Formula  Space group  System  Functional  Remark  Result  experiment
wurtzite AlN  P63mc  at 12 GPa  r2SCAN+D4  -  volume 9.8 Å³ per atom  AlN (P63mc) at ambient pressure: volume 10.43 Å³/atom (diffraction)
Hf$_{5}$NbN$_{6}$  P$\bar{3}$m1  +0.5% biaxial strain in the (0001) plane  PET-OMAD-S (machine-learned potential)  -  volume 11.3 Å³ per atom  -
KNaBeF$_{4}$  P6$_{3}$  -  SevenNet-0 (machine-learned potential)  -  volume 16.0 Å³ per atom  -
TiWO5  Amm2  +4.5% uniaxial strain along [001], other dimensions held  PBE  -  mean distance to the nearest neighbour 1.893 Å; shortest distance from O to its first shell of neighbours 1.803 Å; longest distance from O to its first shell of neighbours 2.122 Å  -
AlB$_{2}$N$_{2}$P  P3m1  -  r2SCAN  -  lattice constant a 2.987 Å; lattice constant c 7.422 Å; density 3.115 g/cm³; mean distance to the nearest neighbour 1.654 Å  -
ordered GaP$_{0.2}$Sb$_{0.8}$  I$\bar{4}$  -  PBEsol+D3  -  hole mass (harmonic mean over directions) 0.055 m_e  -
NbSnS4  P-6m2  -  rev-vdW-DF2  -  volume 20.6 Å³ per atom  -
Pt  Fm-3m  +1.6% biaxial strain in the (001) plane, other dimensions held  PBEsol  -  density of states within about 0.2 eV of the Fermi level 1.866 states/eV per atom; mean Fermi velocity 4.121 10⁵ m/s; energy relative to the unstrained cell 13.40 meV/atom; mean in-plane stress, positive in tension 8.767 GPa  -
Sc$_{2}$InN$_{3}$  I4/mmm  -  AM05  doubtful: it includes the strain energy of another functional's geometry  energy of formation -1.38 eV per atom  -
ZrTi$_{2}$N$_{3}$  Immm  -  PET-OMAD-S (machine-learned potential)  -  volume 10.2 Å³ per atom  -
AgBePt2  Fm-3m, cubic  -  SevenNet-0 (machine-learned potential)  -  volume 14.8 Å³ per atom  -
wurtzite zinc sulfide  P6$_{3}$mc  -  LDA  -  theoretical smallest direct gap 2.452 eV  band gap 3.91 eV (2H, 2 K, gap at Gamma)
Ta$_{2}$WCo$_{9}$  R3m  +1.5% uniaxial strain along [0001], other dimensions held  PBEsol  -  mean distance to the nearest neighbour 2.461 Å; shortest distance from Ta to its first shell of neighbours 2.535 Å; longest distance from Ta to its first shell of neighbours 2.610 Å  -
zinc-blende gallium antimonide  -  at 2 GPa  r2SCAN  -  density 5.710 g/cm³; mean distance to the nearest neighbour 2.625 Å; shortest distance from Ga to another atom 2.625 Å  GaSb (F-43m) at ambient pressure: density 5.61 g/cm³ (300 K)
CdSn$_{2}$ZnO$_{4}$  Imm2  at 1.5 GPa  r2SCAN+D3(BJ)  -  lattice constant a 5.411 Å; lattice constant b 5.585 Å; lattice constant c 8.342 Å; density 6.314 g/cm³; mean distance to the nearest neighbour 2.083 Å; shortest distance from Zn to its first shell of neighbours 2.014 Å  -
ordered Ge$_{0.25}$Si$_{0.75}$O$_{2}$  C2/m  +2% biaxial strain in the (100) plane, other dimensions held  PET-OMAD-S (machine-learned potential)  -  energy relative to the unstrained cell 13.93 meV/atom; mean in-plane stress, positive in tension 12.99 GPa  -
WTiO$_{4}$  Cmmm  +2.4% shear strain between [100] and [010]  PBE  -  mean distance to the nearest neighbour 1.991 Å; shortest distance from O to its first shell of neighbours 1.969 Å; longest distance from O to its first shell of neighbours 2.030 Å  -
ScZrVMn  Pmmm  +2.25% shear strain between [100] and [010]  PBEsol  not the ground state  density of states within about 0.2 eV of the Fermi level 1.404 states/eV per atom; mean Fermi velocity 2.358 10⁵ m/s; spin polarisation near the Fermi level -33.53 %; largest spin moment on one atom 1.733 μB; energy relative to the unstrained cell 0.951 meV/atom; shear stress 0.850 GPa  -
VGeSi  Fdd2  -  r2SCAN  -  volume 13.5 Å³ per atom  -
ZrWAg$_{2}$S$_{4}$  P3m1  at 1 GPa  vdW-DF  -  volume 20.0 Å³ per atom  -
rutile (titanium dioxide)  -  -1.2% biaxial strain in the (100) plane  PET-OMAD-S (machine-learned potential)  -  energy relative to the unstrained cell 2.817 meV/atom; mean in-plane stress, positive in tension -3.901 GPa  -
orthorhombic cesium lead bromide  Pnma  -1.2% biaxial strain in the (001) plane  PBEsol  -  energy relative to the unstrained cell 1.033 meV/atom; mean in-plane stress, positive in tension -0.370 GPa  -
SrAl$_{2}$TiO$_{6}$  P$\bar{3}$m1  -  MACE-MPA-0 (machine-learned potential)  -  lowest optical phonon at the zone centre (negative if imaginary) 98.34 cm⁻¹  -
SnSi$_{2}$  Fm$\bar{3}$m  -  PBEsol  -  density 4.288 g/cm³; mean distance to the nearest neighbour 2.802 Å; lattice constant a 6.470 Å; shortest distance from Sn to another atom 2.802 Å  -